First-principles data

Task: estimate the LDA result for CoO (P63mc) (remark: not the ground state).
Answer: total magnetic moment per atom 0.4 Bohr magnetons per atom

Task: estimate the MS0 result for C13H12Cl2N2OZn (P-1).
Answer: computed minimum direct band gap 2.439 eV

Q: What does SevenNet-l3i5 (machine-learned potential) give for Mg2OsGa3 (R-3m)?
A: The polycrystalline shear modulus in the Voigt-Reuss-Hill approximation is 29.24 GPa, the VRH-averaged elastic modulus E is 80.56 GPa, the elastic tensor component C11 is 129.7 GPa, the elastic tensor component C12 is 84.83 GPa, the elastic tensor component C13 is 97.16 GPa and the elastic tensor component C33 is 201.9 GPa.

Q: What does HSE06 give for K2SrTa2O7 (I4/mmm) (-3% [110] uniaxial strain)?
A: The volume per atom is 14 Å³ per atom.
In experiments on unstrained K2SrTa2O7 (I4/mmm), the volume is 14.42 Å³/atom (diffraction).